AgZn4 (C2/m), (001) surface, 16.5 Å film by HSE12s (remark: doubtful) -> density of electronic states g(E) within roughly 0.2 eV on either side of the Fermi level 0.223 states/eV per atom
Cs2KIrH6(110) (Fm-3m, #225), slab thickness = 9.3 Å by DFT-PBEsol -> surface energy γ 0.34 J m⁻²
HfSn3S7Se (Cm), neutral Sn vacancy (next to 4 S and 2 Se), 24-atom cell by HSE06+D3(BJ) -> calculated maximum bandgap in the neighbourhood of the Fermi energy 0.549 eV, calculated gap between the highest occupied and lowest unoccupied levels 0.549 eV
RhGa4Al (I4/mcm, #140), Sn_Al, substitution level 1/4 by MACE-MPA-0 (machine-learned potential) -> energy of substitution 0.97 eV
SrPd2Ga(10-10) (P6_3/mmc, #194), slab thickness = 3.8 Å by SOGGA -> density of electronic states g(E) within roughly 0.2 eV on either side of the Fermi level 0.564 states/eV per atom
Si3Ge2Sn(010) (Cm, #8), H-passivated thin film, t = 8.0 Å by sX-LDA -> calculated band gap E_g 1.35 eV
MgAl2S4 (I-42m) by DFT-PBEsol -> volume per atom 21.4 Å3/atom; vs experimental value: MgAl2S4 (Pnma): volume 19.10 Å³/atom (diffraction)
La2O(110) (P4/mmm, #123), slab thickness = 10.2 Å by DFT-r2SCAN -> density of electronic states g(E) within roughly 0.2 eV on either side of the Fermi level 0.966 states/eV per atom
Ag6Al(001) (C2/m, #12), slab thickness = 6.3 Å by DFT-PBEsol -> density of electronic states g(E) within roughly 0.2 eV on either side of the Fermi level 0.296 states/eV per atom
Pd9GaSn2 (I4mm, #107), neutral Ga_Sn (site 2 of 2), 24 atoms per supercell, pure elements as reference by DFT-HSE06 (remark: doubtful: it includes the strain energy of another functional's geometry) -> formation energy E_f -0.04 eV
V5Ru2Fe (I4/mmm), (100) surface, 6.2 Å film by DFT-HSE06 (remark: doubtful: it includes the strain energy of another functional's geometry) -> surface energy γ 3.21 J m⁻²
MgY2Zn2Cd2 (C2/m, #12) by PET-MAD-S 1.6 (machine-learned potential) -> isotropic aggregate V_S 2.155 km s⁻¹, Debye temperature from elastic constants 255.5 K
Mg2Zn4S5Te (P3, #143), neutral V_Zn (next to 3 S and 1 Te), calculated in a cell of 36 atoms by DFT-PBEsol (remark: doubtful: the moment doesn't fit the electron count, so bands are partly filled on this k-mesh) -> M_tot per cell 1.871 μB, largest local spin magnetic moment μ_spin 0.284 μB
Ni3GeS2Se2 (C2), Cu substituting for Ni (site 2 of 2), 1 in 12 by SevenNet-0 (machine-learned potential) -> energy of substitution 0.14 eV
Fe5Co3B4 (Cm, #8), neutral V_Co (next to 4 B, 4 Co and 7 Fe), calculated in a cell of 36 atoms by DFT-PBEsol -> density of electronic states g(E) within roughly 0.4 eV on either side of the Fermi level 0.833 states/eV per atom, spin polarization near the Fermi level -19.61 %, M_tot per cell 33.53 μB, largest local spin magnetic moment μ_spin 2.145 μB
BaPb3(0001) (R-3m, #166), slab thickness = 14.3 Å by DFT-HSE06 (remark: doubtful) -> density of electronic states g(E) within roughly 0.2 eV on either side of the Fermi level 0.418 states/eV per atom
LaAl3O6(001) (C2/c, #15), slab thickness = 5.4 Å by r2SCAN+D3(BJ)-ATM -> ionization potential (IP) 5.77 eV
Hf2TiNbSi8 (Pm, #6) by DFT-HSE06 -> density of electronic states g(E) within roughly 0.4 eV on either side of the Fermi level 0.283 states/eV per atom
SrPtIn2 (P2_1/m, #11) by DFT-PBEsol -> calculated band gap E_g 0.00 eV
MgZrNb2O8 (P2, #3), neutral V_Nb (site 2 of 2), calculated in a cell of 48 atoms by DFT-r2SCAN -> M_tot per cell 5 μB, largest local spin magnetic moment μ_spin 1.236 μB
SrCaMgPAs (Cmc2_1, #36), neutral Sr_Ca, calculated in a cell of 60 atoms by DFT-HSE06 -> calculated maximum bandgap in the neighbourhood of the Fermi energy 1.859 eV, calculated gap between the highest occupied and lowest unoccupied levels 1.859 eV
Ga2Al3As3Sb2(100) (Imm2, #44), slab thickness = 6.2 Å by DFT-HSE06 -> average nearest-neighbour interatomic distance 2.516 Å, slab thickness between the outermost nuclei 4.878 Å, minimum nearest-neighbour distance 2.451 Å
PdAg3 (P63/mmc) by PET-MAD-S 1.6 (machine-learned potential) -> volume per atom 16.8 Å3/atom
Ba2OsInO6 (Fm-3m, #225), Sr_Ba, substitution level 1/8 by SCAN0 (remark: not the ground state) -> calculated maximum bandgap in the neighbourhood of the Fermi energy 3.507 eV, calculated gap between the highest occupied and lowest unoccupied levels 3.507 eV, M_tot per cell 12 μB, largest local spin magnetic moment μ_spin 2.212 μB
ZrSbSe (C2/m, #12), Pb_Sb, substitution level 1/10 by DFT-HSE06 -> density of electronic states g(E) within roughly 0.4 eV on either side of the Fermi level 0.157 states/eV per atom
MgOsO4 (Cmmm, #65) by DFT-r2SCAN -> reciprocal of the direction-averaged inverse hole effective mass 1.393 m0
RbAlSe2 (C2/c, #15) by PBEsol+D3 -> volume per atom 30.1 Å3/atom
Mg3RhAg2 (P-3m1, #164), neutral V_Rh, 48 atoms per supercell, pure elements as reference by MACE-MPA-0 (machine-learned potential) -> formation energy E_f 1.17 eV
hexagonal UPt3(0001), slab thickness = 5.0 Å by DFT-r2SCAN -> net magnetic moment μ 0.47 μB per atom
C11b Ti2Pd, Na_Ti, substitution level 1/18 by r2SCAN+SOC (remark: doubtful) -> energy of substitution 2.75 eV
CsRb3Sn4Bi4 (Cm) by DFT-r2SCAN -> ΔH_mix relative to CsSnBi (P63mc) and RbSnBi (P63mc) 1.054 meV per atom
MgPbSn4Se6 (P2/m), neutral Sn vacancy (site 2 of 2), 24-atom cell, from the pure elements by rSCAN -> formation energy E_f 0.50 eV